Calculated properties

PET-MAD-S 1.6 (machine-learned potential) predicts that AlBAs2 [Cm, monoclinic] has a formation enthalpy of 0.1 eV/atom.
PBEsol gives B3NPAs [P3m1, trigonal] a formation enthalpy of -0.1 eV/atom.
MACE-MPA-0 (machine-learned potential) predicts that MgAu2P [Cmcm, orthorhombic] (remark: doubtful: it relaxed to a cell whose proportions differ from the given one's by over 8%) has a formation enthalpy of -0.2 eV/atom.
rVV10 predicts that Ba2ZrTiO6 [Pmm2, orthorhombic] (remark: doubtful: it includes the strain energy of another functional's geometry) has a formation enthalpy of -3.4 eV/atom.
PET-MAD-S 1.6 (machine-learned potential) gives GaAlB2P4 [Pmm2, orthorhombic] (remark: doubtful: it includes the strain energy of another functional's geometry) a formation enthalpy of 0.3 eV/atom.
WC gives Pb2Si2Ge3C [Fmm2, orthorhombic] (remark: doubtful: it includes the strain energy of another functional's geometry) a formation enthalpy of 0.4 eV/atom.
PBE+D3(BJ) gives W2Ta2Se7Te [Pm, monoclinic] a formation enthalpy of -0.6 eV/atom.
SCAN predicts that ZnPbS2 [P4mm, tetragonal] (remark: doubtful: it includes the strain energy of another functional's geometry) has a formation enthalpy of -0.4 eV/atom.
PBE gives Mn2In3Pb2 [Pnma, orthorhombic] a formation enthalpy of 0.2 eV/atom.
r²SCAN+D4 predicts that MgZn2O3 [Cm, monoclinic] (Cm order with 44% unlike pairs) (remark: doubtful: it includes the strain energy of another functional's geometry) has a formation enthalpy of -2.1 eV/atom.
rev-vdW-DF2 gives CdI2-type iron(II) bromide a formation enthalpy of -0.6 eV/atom. Measurements on it find a formation enthalpy of -0.867 eV/atom (298 K).
PET-MAD-S 1.6+D3(BJ) (machine-learned potential) predicts that HgF2 [P42/mnm] has a formation enthalpy of -1.6 eV/atom. As measured, HgF2 (Fm-3m) has a formation enthalpy of -422.58 kJ/mol (298 K).
SCAN gives SnPbSi6 [P-42m, tetragonal] a formation enthalpy of 0.2 eV/atom.
PBE predicts that NbTaAl6 [C2/m, monoclinic] has a formation enthalpy of -0.4 eV/atom.
PBE+U predicts that Ba3Mn10O17 [R-3m, rhombohedral] has a formation enthalpy of -2.2 eV/atom.
r²SCAN gives Ti3TaO8 [P2/m, monoclinic] a formation enthalpy of -3.2 eV/atom.
vdW-DF2 predicts that AlC [P63/mmc, hexagonal] has a formation enthalpy of 0.1 eV/atom.
PBEsol gives Sn2SiC [Cm, monoclinic] a formation enthalpy of 0.5 eV/atom.
PBE predicts that W2MoSe9 [Cmmm, orthorhombic] has a formation enthalpy of 0.1 eV/atom.
PBEsol gives TiRu2NbO8 [Cmmm, orthorhombic] (remark: doubtful) a formation enthalpy of -2.0 eV/atom.
r²SCAN+rVV10 gives BiVSe4 [P-6m2] (remark: doubtful: it includes the strain energy of another functional's geometry) a formation enthalpy of -0.3 eV/atom.
r²SCAN+rVV10 gives FeNiSi4 [R-3m, rhombohedral] a formation enthalpy of -0.3 eV/atom.
PET-OMAD-S (machine-learned potential) gives CdSiSbCl [P3m1, trigonal] (remark: doubtful: it includes the strain energy of another functional's geometry) a formation enthalpy of 0.0 eV/atom.
r²SCAN+D3(BJ) predicts that K6ZnS4 [P63mc, hexagonal] (remark: doubtful: it includes the strain energy of another functional's geometry) has a formation enthalpy of -1.4 eV/atom.
PBE gives Zn4S2SeTe [P1, triclinic] (P1 order with 54% unlike pairs) a formation enthalpy of -0.7 eV/atom.
MACE-MPA-0 (machine-learned potential) predicts that HfMo [P-6m2, hexagonal] (remark: doubtful: it relaxed to a cell whose proportions differ from the given one's by over 8%) has a formation enthalpy of 0.3 eV/atom.
PBE gives L12 Pt3Ga a formation enthalpy of -0.4 eV/atom. In the lab, Pt3Ga (Pm-3m) shows a formation enthalpy of -165 kJ/mol (powder, direct synthesis calorimetry at 1373 K).
PBEsol predicts that BP [P-6m2] has a formation enthalpy of 0.8 eV/atom. In experiments on BP (phase not stated), the formation enthalpy is -27.6 kcal/mol (298 K, crystalline, fluorine bomb calorimetry).
PET-MAD-S 1.6+D3(BJ) (machine-learned potential) predicts that Ca2Mg4SbBi3 [Cm, monoclinic] has a formation enthalpy of -0.8 eV/atom.
PBEsol predicts that CsCuH2O2 [C2] has a formation enthalpy of -1.0 eV/atom.
PBEsol predicts that SrHgF3 [R3c, rhombohedral] has a formation enthalpy of -2.5 eV/atom.
AM05 gives LiGaSiO4 [C2/m, monoclinic] (remark: doubtful: it includes the strain energy of another functional's geometry) a formation enthalpy of -2.2 eV/atom.